First-principles data

LiF (Fm-3m) | DD-r2SCANH | calculated band gap 15.86 eV; vs experiment: band gap 13.6 eV (NaCl structure)
ZnO (P6$_{3}$mc) | HSE06 | volume 11.9 Å³/atom
Hg in 700 nm of Ga21In15N36, doped to 1e17 cm⁻³ | VASP (PBE) | level above the valence edge 0.2742 eV | log10 of the SRH lifetime -5.30 s | solar efficiency 19.5 %
CoRhO$_{4}$H$_{2}$ (Cm) | r2SCAN+rVV10 | volume 8.6 Å³/atom
Si: the Si(001) surface with 1 Ge, 1 P and 3 H added, structure 993d68 | Our DFT code (PBEsol) | energy from the start -0.47 eV
MgCu$_{2}$GeO$_{4}$ (C2/c) | r2SCAN | density 5.51 g/cm³ | energy above competing phases 11 meV/atom | cohesive energy 4.74 eV/atom
NiBeF$_{6}$ (P$\bar{1}$) | r2SCAN+rVV10 | calculated least direct gap 1.28 eV
RbIO$_{3}$ (R3m) | r2SCAN | volume 18.7 Å³/atom; vs experiment: RbIO3 (Pm-3m): volume 18.47 Å³/atom (diffraction)
Zn-doped GaAs (10^17 cm⁻³) grown at 550 °C with an anion share of 0.3 | HSE (33% exact exchange) defect energies with PBEsol corrections in mass action (remark: an upper limit) | log10 of the compensating charge per cm³ 12
Ta$_{2}$SrO$_{6}$ (P$\bar{3}$1m) | r2SCAN | calculated band gap 4.94 eV; vs experiment: Ta2SrO6 (phase not stated): band gap 4.4 eV (powder)
Pd2Ag3Au4 (Cm) | r2SCAN+rVV10 | calculated band gap 0.00 eV
H$_{3}$C–Si(μ-O)Si(NH)–OH dimer subjected to +0.5% strain | PBE | strain and crowding energy 0.81 eV per dimer | ionisation energy 3.56 eV
PbInPtLi (F$\bar{4}$3m) | r2SCAN+rVV10 | density 11.46 g/cm³ | energy above competing phases 124 meV/atom | cohesive energy 3.73 eV/atom | states at Fermi level 0.28 per eV per atom
YPt2Si2 (P4/nmm) | r2SCAN | volume 17.1 Å³/atom
TaN gate on 1.8 nm HfO$_{2}$ with a 0.7 nm SiO$_{2}$ interfacial layer and 3 N in the oxygen plane | VASP (PBE) | threshold voltage 0.116 V | log10 of the gate leakage -3.09 A/cm² | effective work function 4.32 eV
Mg-doped GaP (10^17.7 cm⁻³) grown at 1000 °C with an anion share of 0.7 | HSE (33% exact exchange) defect energies in mass action | log10 of the holes per cm³ 17.64 | supersaturation -0.404 eV
surface with H–Si(O)(O)–O–Si–CH$_{3}$ dimers at an applied strain of +0.5% | PBE | strain and crowding energy 0.56 eV per dimer
ScKO$_{2}$ (R$\bar{3}$m) | r2SCAN | volume 13.6 Å³/atom
PbSc$_{3}$B (Pm$\bar{3}$m), (310) surface | r2SCAN+rVV10 | surface energy 1.84 J/m2
AgPdBa$_{2}$ (P2$_{1}$/m), (001) surface | r2SCAN | work function 1.95 eV
Ba$_{2}$TeO$_{5}$ (Pnma), spin-unpolarized | r2SCAN | volume 15.5 Å³/atom
Bi$_{2}$PbCa$_{2}$O$_{9}$ (R$\bar{3}$) | G0W0@r2SCAN | calculated band gap by G0W0 2.80 eV
Chevrel-phase Mo$_{6}$TlS$_{8}$, (10$\bar{1}$1) surface | r2SCAN | surface energy 0.36 J/m2
GaSb doped to 10^20.28 cm⁻³ with beryllium, grown at 700 °C in 10^−0.5 bar of hydrogen with the anion chemical potential a fraction 0.65 of the way from the anion-poor to the anion-rich limit, and subsequently annealed at 550 °C | VASP (PBEsol with hybrid band edges) | log10 of the holes per cm³ 20.28 | log10 of the compensating charge per cm³ 17.71 | log10 of the solubility per cm³ 19.97 | supersaturation 0.172 eV
Sb-doped MoTe$_{2}$ (10^18.5 cm⁻³) grown at 650 °C with an anion share of 0 | VASP (PBEsol) (remark: an upper limit) | log10 of the compensating charge per cm³ 12
Be$_{2}$CuO$_{2}$F (P6$_{3}$/mmc) | r2SCAN | energy of formation -2.47 eV/atom
ordered Ga$_{0.9375}$Al$_{0.0625}$O$_{2}$H (P2) | r2SCAN | net moment 0.00 μB/atom
Ni$_{3}$CoMgDy (R3m), (10$\bar{1}$1) surface | RPBE (remark: on the first side of (10−11), nearest to Co and Ni) | barrier to splitting gaseous N2 in RPBE 0.75 eV | barrier to splitting adsorbed N2 in RPBE 1.55 eV | transition-state energy for splitting N2 in RPBE 0.75 eV
ScAlO3 perovskite (Pnma) | DD-r2SCANH | excess of the least direct gap over the band gap by DD-r2SCANH 0.17 eV
Ir$_{2}$PaK (Fm$\bar{3}$m), (111) surface | r2SCAN (remark: perhaps lowered by a distortion) | surface energy 0.26 J/m2
Be-doped GaAs (10^18.1 cm⁻³) grown at 600 °C with an anion share of 0.42 | Our DFT code (r2SCAN) | log10 of the holes per cm³ 18.08 | supersaturation -0.783 eV
BDMAMS (bis(dimethylamino)methylsilane) at 100 °C | B3LYP-D3(BJ) saddle energies with OrbMol vibrations in transition-state theory and a hole-coating simulation | log10 of the exposure that coats the hole, in Pa·s 5.30 | log10 of the slower surface's coated share -10.1